First-principles data

crystal, symmetry, case, functional, remark, result, expt.
RuWCo₂, Pmm2, superlattice period 1 + 1, DFT (LDA), -, density of states within about 0.4 eV of the Fermi level 0.999 states/eV per atom; largest spin moment on one atom 0.000 μB, -
HgGeBiSb, I2₁2₁2₁, superlattice period 1 + 1, BLYP, -, density of states within about 0.4 eV of the Fermi level 0.172 states/eV per atom, -
HfMn₂Co₂Zn, P4̄m2, superlattice period 2 + 2, HSE03, doubtful, volume 15.2 Å³/atom, -
rocksalt ZrN, -, -, PET-MAD-S 1.6 (machine-learned potential), -, shear modulus (Hill average) 132.2 GPa; Young's modulus (Hill average) 327.6 GPa; elastic constant C11 477.9 GPa; elastic constant C12 75.13 GPa; elastic constant C44 99.06 GPa; Poisson's ratio (Hill average) 0.239, "shear modulus 157 GPa (cubic rocksalt), Young's modulus 340 GPa (sound velocity), C11 471 GPa (295 K, neutron scattering), C12 88 GPa (rock salt), C44 138 GPa (rock salt), Poisson's ratio 0.25"
TiFe₂Al, P4/mmm, -, DFT-PBEsol, -, density of states within about 0.4 eV of the Fermi level 1.135 states/eV per atom; spin polarisation near the Fermi level -30.26 %; largest spin moment on one atom 0.333 μB, -
chalcopyrite MgSiAs2, I-42d, -, PET-MAD-S 1.6 (machine-learned potential), -, energy of formation -0.41 eV/atom, -
Hf₂ZnN, R3̄m, -, SCAN, -, calculated band gap 0.00 eV, -
TaFe₂Ni₂Zn, Imm2, superlattice period 1 + 1, PBEsol+DMFT, -, largest lasting moment of a d shell in the paramagnet 0.823 μB; largest instantaneous moment of a d shell 1.924 μB; mass enhancement of the quasiparticles 1.826, -
LaDyCo₄B₂C₂, Amm2, superlattice period 1 + 1, DFT-r2SCAN, not the ground state, energy of formation -0.34 eV/atom, -
RbKNb₂O₆, Amm2, superlattice period 1 + 1, SevenNet-l3i5 (machine-learned potential), -, volume 14.1 Å³/atom, -
K4Sn2Ge2As2SbP, Pm, 2 + 2 superlattice, DFT-r2SCAN, -, mean distance from Sn to its 3 nearest neighbours 2.714 Å; mean distance from Ge to its 3 nearest neighbours 2.626 Å, -
Sc₂Se₃, -, "ultrathin sheet, parallel-stacked bilayer, Se on top of Se", N12-SX, -, ionization energy 6.80 eV, -
CrTi₂HfC₂N₂, Cm, superlattice period 4 + 4, DFT-PBEsol, -, density 7.916 g/cm³; mean distance to the nearest neighbour 2.076 Å; lattice constant a 9.983 Å; lattice constant b 3.066 Å; lattice constant c 10.53 Å; β of the conventional cell 100.0 °, -
HfNiAuAl, P-3m1, -, PET-OMat-S (machine-learned potential), -, volume 16.5 Å³/atom, -
Sc₂NiPd, P4/mmm, superlattice period 3 + 3, DFT-PBEsol, -, density of states within about 0.4 eV of the Fermi level 0.729 states/eV per atom, -
KBiSTe, P2₁/m, -, DFT-HSE06, -, mean electron mass 0.21 m_e, -